DFT results

A neutral Ge vacancy (site 2 of 3) in Ge7Si (R3) (32-atom cell, Si-rich) was studied in PET-OMAD-S (machine-learned potential), where its energy of formation equals 1.22 eV.
Within revPBE, S-site As (5-fold site) in Ba2CuHgS4 (P4/mmm) (1 of 16 replaced) (remark: doubtful: it includes the strain energy of another functional's geometry) is found to have a substitutional energy of 2.01 eV.
Within PBE+D3(BJ), an ultrathin sheet of NbSe2 (P63/mmc) (2-layer slab) is found to have a cleaving energy of 0.58 J m-2.
Within PBE, CoPt2Ni (Pmmm) is found to have a magnetization M of 0.83 μB/atom.
Within PBE, the (010) surface of Ge5STe4 (Cm) (8.3 Å film) is found to have a theoretical band gap of 0.81 eV.
Within r2SCAN+D3(BJ), a neutral Se vacancy (next to 4 Cd) in Mg3Cd5Se2Te6 (R3m) (48-atom cell) is found to have a theoretical largest energy gap near the Fermi level of 1.624 eV and a theoretical energy gap between occupied and unoccupied states of 1.624 eV.
A (11-20) slab of Ga5PAs2Sb2 (R3m) (8.2 Å slab) was studied in PBEsol, where its surface energy σ equals 0.56 J m-2.
breithauptite (SbNi) (P63/mmc) was studied in SevenNet-l3i5 (machine-learned potential), where its mean atomic volume equals 17.5 A^3/atom. In the lab, it shows a volume of 17.28 Å³/atom (diffraction).